Sc2Ge2O5 (space group P-3m1) | DFT-PBE (remark: doubtful: it includes the strain energy of another functional's geometry) | formation energy: -2.13 eV/atom
FeCoSi (space group P-3m1) | PET-OMat-S (machine-learned potential) | formation energy: -0.42 eV/atom
TiGe3Si2N8 (space group Pm) | DFT (LDA) (remark: doubtful: it includes the strain energy of another functional's geometry) | formation energy: -0.87 eV/atom
ordered Mg0.5Cd0.25Zn0.25O (space group C2) | MACE-MPA-0 (machine-learned potential) | formation energy: -2.02 eV/atom
rock-salt TiN | PET-OMat-S (machine-learned potential) | formation energy: -1.78 eV/atom; vs experiment: formation enthalpy = -337.6 kJ/mol (298.15 K)
Hf3N4 (space group I-43d) | rVV10 (remark: doubtful: it includes the strain energy of another functional's geometry) | formation energy: -1.57 eV/atom
CdSnO3 (space group R32) | DFT-PBE | formation energy: -1.38 eV/atom
K4ZnAs2 (space group R-3m) | DFT-PBEsol | formation energy: -0.42 eV/atom
cubic PbTiO3 (space group Pm-3m), relaxed from Pm-3m | SCAN (remark: doubtful: it includes the strain energy of another functional's geometry) | formation energy: -2.55 eV/atom; vs experiment: PbTiO3 (macedonite, P4mm): formation enthalpy = -1198.7 kJ/mol, or -2.4847 eV/atom (298.15 K)
K5CoP2 (space group P63/mmc) | DFT-PBE | formation energy: -0.18 eV/atom
GeTe (space group P-6m2) | DFT-PBE | formation energy: 0.09 eV/atom; vs experiment: GeTe (R3m): formation enthalpy = -33.4 kJ/mol (298 K)
Mg2SnSiO6 (space group R3) | DFT-PBEsol | formation energy: -2.45 eV/atom
ordered CsCl0.6Br0.4 (space group Immm) | DFT-PBE (remark: doubtful: it includes the strain energy of another functional's geometry) | formation energy: -1.95 eV/atom
hexagonal TaB2 | WC | formation energy: -0.69 eV/atom; vs experiment: formation enthalpy = -209.2 kJ/mol, or -0.7227 eV/atom (hexagonal, 298 K)
HfZr2SnO8 (space group Pmm2) | MACE-MPA-0 (machine-learned potential) | formation energy: -3.07 eV/atom
rock-salt ZrN (space group Fm-3m) | DFT-PBE | formation energy: -1.74 eV/atom; vs experiment: formation enthalpy = -372 kJ/mol, or -1.928 eV/atom (298 K)
GdCo5 (space group P6/mmm) | DFT-PBE | formation energy: -0.07 eV/atom
TlGaTeSe (space group Amm2) | DFT-PBE (remark: doubtful: it includes the strain energy of another functional's geometry) | formation energy: -0.44 eV/atom
WTe2 (space group Pa-3) | DFT (LDA) (remark: doubtful: it includes the strain energy of another functional's geometry) | formation energy: 0.46 eV/atom; vs experiment: WTe2 (Pmn21): formation enthalpy = -38 kJ/mol (single crystal, 298.15 K, fluorine combustion calorimetry)
TaSi5C2Ge4 (space group Pm) | DFT-PBEsol | formation energy: 0.20 eV/atom
clinopyroxene MgGeO3 (space group C2/c) | DFT-PBE | formation energy: -2.15 eV/atom; vs experiment: MgGeO3 (phase not stated): formation enthalpy = -1208.3 kJ/mol, or -2.5046 eV/atom (298 K)
SrNi2As2 (space group P4/nmm) | WC (remark: doubtful: it includes the strain energy of another functional's geometry) | formation energy: -0.68 eV/atom
Mg7PbSe6Te2 (space group Amm2) | DFT-PBEsol | formation energy: -0.98 eV/atom
Ag2SiTeO6 (space group R3) | MACE-MPA-0 (machine-learned potential) | formation energy: -1.33 eV/atom